When 4H-SiC is calculated with DFT (r2SCAN), the ΔEf is -0.3 eV/atom. In the lab, it shows a formation enthalpy of -66.6 kJ/mol (4H).
When powellite (CaMoO4) is calculated with DFT (r2SCAN), the ΔEf is -2.8 eV/atom. As measured, it has a formation enthalpy of -1546 kJ/mol (298 K, Kubaschewski's thermochemical tables).